formula	symmetry	system	measured	functional	remark	result
TaAsO5	P4/nmm, No. 129	on the lattice of TaPO5	-	HSE06	-	calculated band gap Eg 5.87 eV
Nb2VS3	R32, No. 155	-	-	r2SCAN	-	average DOS within approximately ±0.4 eV of the Fermi level 0.675 states/eV per atom; mixing enthalpy with respect to P-6m2 NbS and P-6m2 VS 19.50 meV/atom
BaPdAgSnGe	Imm2	-	-	HSE06	-	calculated band gap Eg 0.00 eV
La2Ni3Ge	P-6m2, No. 187	+1% biaxial strain in the (0001) plane, other dimensions held	-	HISS+SOC	-	average DOS within approximately ±0.2 eV of the Fermi level 0.399 states/eV per atom; E_strained − E_unstrained 3.109 meV/atom; average in-plane normal stress (+ tensile, − compressive) 2.326 GPa
Pd2Ge	I4/mmm, No. 139	-	-	r2SCAN	-	ρab (phonon-limited, 300 K) 8.819 μΩ-cm; c-axis electron-phonon resistivity at 300 K 5.126 μΩ-cm; λep 0.271; electronic mean free path ℓ at 300 K 18.83 nm
AgTlS	P-6m2, No. 187	-	-	PBEsol	without LO-TO splitting	highest optical phonon frequency at Γ 226 1/cm
La2AuAg3	Pmm2	at 1 GPa	-	r2SCAN	-	lattice parameter a 3.666 angstrom; b 4.772 angstrom; lattice parameter c 8.285 angstrom; density 9.147 g cm⁻³; mean nearest-neighbour (NN) spacing 2.920 angstrom; minimum distance from La to its nearest neighbors 3.257 angstrom
In2GaSbAs2	Imm2, No. 44	-	-	PET-OMAD-S (machine-learned potential)	-	orientation-averaged phonon thermal conductivity at 300 K 11.52 W/m·K; isotropic average of the lattice thermal conductivity tensor at 300 K in the absence of isotopic disorder 11.57 W/m·K
hawleyite (cadmium sulfide)	-	-	volume = 24.81 Å³/atom (diffraction)	SevenNet-l3i5 (machine-learned potential)	-	atomic volume 26.2 Å^3/atom
Ca2MgNBi	P4/mmm, No. 123	-	-	optPBE-vdW	-	formation energy from the elements -0.97 eV per atom
SrPtZn2Ga	Imm2, No. 44	-	-	PBEsol	-	calculated band gap Eg 0.00 eV
magnesium gallate (MgGa2O4)	Cmcm, No. 63	-	-	HSE06	-	highest Γ-point phonon frequency of the simulation cell 726.4 1/cm
ordered Sc0.5Ga0.5N	Cm, No. 8	-2% uniaxial strain along [010]	-	PET-OMAD-S (machine-learned potential)	without LO-TO splitting	highest optical phonon frequency at Γ 697 1/cm
CsMg4Bi3	P4/mmm, No. 123	-	-	HSE06	-	formation energy from the elements -0.48 eV per atom
Y3Sc2Ga2N7	R-3m	-	-	r2SCAN+D3(BJ)-ATM	-	atomic volume 12.1 Å^3/atom
ZnCN2	I-4m2	-	-	PBEsol	-	me* 0.67 m₀
PbSi7C8	F-43m, No. 216	-	-	r2SCAN	-	density 4.640 g cm⁻³; mean nearest-neighbour (NN) spacing 1.906 angstrom; lattice parameter a 8.945 angstrom; average of the 4 shortest interatomic distances from the Pb site 2.127 angstrom
B2 NiMn	-	+4.5% uniaxial strain along [111], other dimensions held	-	r2SCAN	-	average DOS within approximately ±0.2 eV of the Fermi level 0.497 states/eV per atom; average Fermi velocity 4.398 10⁵ m/s; spin polarization near the Fermi level -35.56 %; maximum local spin moment 3.929 μ_B; E_strained − E_unstrained 22.77 meV/atom; σ_uniaxial (tensile > 0) 12.05 GPa
Nb2RhNiCu2Al2	P-4m2	-	-	r2SCAN+rVV10	-	formation energy from the elements -0.38 eV per atom
PrCo2B2	I4/mmm, No. 139	-	saturation moment per atom = 0.6 μB	PBEsol+U	-	net magnetization 0.42 μ_B/atom
chalcopyrite silver aluminum selenide	-	+2% uniaxial strain along [001]	unstrained AgAlSe2 (I-42d): volume = 23.83 Å³/atom (diffraction)	HSE06	-	atomic volume 24.8 Å^3/atom
TaCuCo4	F-43m, No. 216	-	-	r2SCAN	-	average DOS within approximately ±0.2 eV of the Fermi level 1.021 states/eV per atom; spin polarization near the Fermi level -58.22 %; maximum local spin moment 1.663 μ_B
K2TiTeO6	Fm-3m, No. 225	-	-	r2SCAN	-	formation energy from the elements -2.15 eV per atom
PbZn3TeSeS2	Pm, No. 6	-	-	PBEsol	-	hole effective mass (harmonic mean over directions) 0.852 m₀; G_Hill 13.97 GPa; Young's modulus (Voigt–Reuss–Hill average) 38.26 GPa; highest Γ-point phonon frequency of the simulation cell 310.4 1/cm; mixing enthalpy with respect to Pm PbZn3TeSe3 and Pm PbZn3TeS3 13.41 meV/atom; ν_VRH 0.369